We ran r2SCAN+U on iron(II) pyroborate in P-1 and found that its atomic volume is 10.1 Å3/atom.
When wolframite-type zinc molybdenum oxide is calculated with r2SCANh, the atomic volume is 10.8 Å3/atom. In experiments on ZnMoO4 (P-1), the volume is 14.27 Å³/atom (diffraction).
When Cu3SiS4 in Pmn21 is calculated with DFT (r2SCAN), the atomic volume is 17.4 Å3/atom.
We ran DFT (r2SCAN) on Ge2MoO5 in P21/c and found that its atomic volume is 16.9 Å3/atom.
When Dy5AuTl4 in P4/mmm is calculated with DFT (r2SCAN), the atomic volume is 25.9 Å3/atom.
When Fe₂Sc₂S₅ in Cmc2₁ is calculated with DFT (r2SCAN), the atomic volume is 17.1 Å3/atom.
We ran DFT (r2SCAN) on Ho2Fe17C3 in R-3m and found that its atomic volume is 12.4 Å3/atom.
We ran DFT (r2SCAN) on ZrNiSi in Pnma and found that its atomic volume is 14.8 Å3/atom.
When Sc2Ga3 in Fdd2 is calculated with DFT (r2SCAN), the atomic volume is 18.3 Å3/atom.
We ran DFT (r2SCAN) on half-Heusler TiPtSn and found that its atomic volume is 19.8 Å3/atom. Measurements on it find a volume of 19.48 Å³/atom (diffraction).
We ran r2SCAN+rVV10 on potassium plumbite in P-1 and found that its atomic volume is 21.8 Å3/atom.
We ran DFT (r2SCAN) on ordered Sc₃.₅In₁.₅N in I4/mmm and found that its atomic volume is 19.4 Å3/atom.